First-principles data

Cd3Hg2Te5 in Imm2, (100) surface, 9.2 Å film; r²SCAN; surface energy: 0.21 J/m2
orthorhombic ordered Sr0.5Ca2.5Sn5 in Amm2; r²SCAN; bulk modulus: 38 GPa
monoclinic ordered Al0.5In0.25Ga0.25Te0.25Se0.75 in Pm; PET-MAD-S 1.6+D3(BJ) (machine-learned potential); shear modulus (Hill average): 14.84 GPa; Young's modulus (Hill average): 36.89 GPa; highest zone-centre vibration of the computed cell: 391.6 cm⁻¹; energy of mixing from In3GaTeSe3 and Al3GaTeSe3 in the R3m structure: -8.395 meV/atom; Poisson's ratio (Hill average): 0.243
wurtzite gallium monophosphide in P6_3mc, Nb_Ga, 1/18 substitution; GW (G0W0@r²SCAN); calculated widest gap near the Fermi level: 0.838 eV; calculated gap between filled and empty levels: 0.838 eV; vs lab value: GaP (P63mc): band gap 2.19 eV (nanostructure, film, 10 K, photoluminescence excitation)